At the PBEsol level, AsBNP in P3m1, trigonal shows a density of states N(E) averaged over approximately EF ± 0.2 eV of 0.410 states/eV per atom and an average vF of 3.918 10⁵ m/s.

According to PET-MAD-S 1.6 (machine-learned potential), W₃HfGe₂Si₆ in Cm, monoclinic has a shear modulus (VRH average) of 140.2 GPa and a Hill-averaged Young's modulus of 330.5 GPa.

At the PBEsol level, HfZrC2O8 in I-4m2 (at 3 GPa) shows a cell volume per atom of 9.1 Å3/atom.

At the PBE level, fluorite-type SnO₂ shows a cell volume per atom of 11.3 Å3/atom. In the lab, SnO2 (P42/mnm) shows a volume of 11.97 Å³/atom (diffraction).

At the PBEsol level, Ti₂ScKO₆ in Amm2, orthorhombic shows a directional harmonic mean hole mass ⟨1/mh*⟩⁻¹ of 1.608 m₀.

According to MACE-MPA-0 (machine-learned potential), hcp Mg (remark: without LO-TO splitting) has an ω_max(Γ) of 222 cm-1. Experimentally, it has a highest zone-centre phonon of 7.23 THz (hcp, 290 K, Γ3+ mode, from force-constant fit to measured phonon data).

According to PBE, ordered PbS₀.₅Te₀.₅ in P3m1, trigonal has a calculated density of 5.984 g/cc, a mean nearest-neighbour distance of 2.918 angstrom, a unit-cell edge length a of 5.266 angstrom, a unit-cell parameter c of 6.635 angstrom and a mean distance d_avg of the 4 nearest atoms from the Pb site of 3.036 angstrom.

At the PBE level, Ruddlesden-Popper Sr2ZrO4 in I4/mmm shows a calculated electronic band gap of 3.24 eV.

According to PET-OMAD-S (machine-learned potential), Zr₄Hf₂C₃N₃ in C2/m, monoclinic (+1.2% isotropic strain within the (100) plane) has a cell volume per atom of 12.3 Å3/atom.

According to HSE06, In₃P₂As in I-4m2, tetragonal (-1.6% isotropic strain within the (100) plane) has a calculated electronic band gap of 1.08 eV.

At the PBE level, rock-salt MgSe (+0.75% strain applied along the [110] axis) shows a calculated density of 4.087 g/cc, a mean nearest-neighbour distance of 2.749 angstrom, a minimum first-shell distance around Se of 2.749 angstrom, a distance from Se to its farthest first-shell neighbor of 2.762 angstrom and a mean transverse normal strain of -0.164 %. Experimentally, unstrained MgSe (rock salt, Fm-3m) has a density of 4.21 g/cm³.

At the PBE level, AlB2-type VB₂ (+0.8% strain applied along the [1-100] axis) (remark: without LO-TO splitting) shows an ω_max(Γ) of 916 cm-1.

At the PBEsol level, ordered Mg₀.₅Cd₀.₅SnO₃ in R3, rhombohedral (under an applied pressure of 10 GPa) shows a cell volume per atom of 11.4 Å3/atom.

According to PBEsol, rhombohedral Sb in R-3m, rhombohedral ((0001) in-plane biaxial strain of -1.5%, no out-of-plane cell relaxation) has a lowest q = 0 optical phonon frequency ν_opt (minus sign if imaginary) of 95.69 cm-1.

According to HSE06+D4, a nanosheet of Bi₂Te₃ has a calculated electronic band gap of 1.43 eV.

At the PBE level, ordered Ge₀.₁₂₅Si₀.₈₇₅ in Pmm2, orthorhombic (shear strain of +4.5% between the [100] and [010] directions) (remark: doubtful: the gap is so narrow that the bands may be inverted) shows a conduction-band effective mass of 0.27 m₀.

At the Stillinger-Weber (force field) level, ordered Cd₀.₂₅Zn₀.₇₅Se in Pmm2, orthorhombic shows a cell volume per atom of 23.9 Å3/atom.

At the LDA level, K2CaC2O6 in R-3m (+3% biaxial strain in the (0001) plane) shows a directional harmonic mean hole mass ⟨1/mh*⟩⁻¹ of 2.196 m₀, an E_strained − E_unstrained of 8.996 meV atom⁻¹ and a mean in-plane normal stress in the tension-positive convention of 3.947 GPa.

At the revPBE level, AgAuMg₂ in Fm-3m, cubic (+1.5% isotropic strain within the (111) plane) shows a cell volume per atom of 19.1 Å3/atom.

According to PBEsol, L12-ordered PtFe₃ has a cell volume per atom of 12.4 Å3/atom. Experiment gives it a volume of 12.97 Å³/atom (diffraction).

According to r2SCAN, InAgNi in P6₃/mmc, hexagonal has a density of states N(E) averaged over approximately EF ± 0.2 eV of 0.506 states/eV per atom.

At the MACE-MPA-0 (machine-learned potential) level, Sr2RuTaO6 in P4/mmm shows a shear modulus (VRH average) of 65.83 GPa and a Hill-averaged Young's modulus of 173.6 GPa.

According to PBEsol, In3GaP3Sb in Pm (+1% uniaxial strain along [010], other dimensions held) has a mean nearest-neighbour distance of 2.508 angstrom, a minimum first-shell distance around P of 2.411 angstrom and a distance from P to its farthest first-shell neighbor of 2.652 angstrom.

At the PBEsol level, a nanosheet of FeSe (strained +1.5% along both in-plane axes) (remark: doubtful) shows a calculated electronic band gap of 0.00 eV.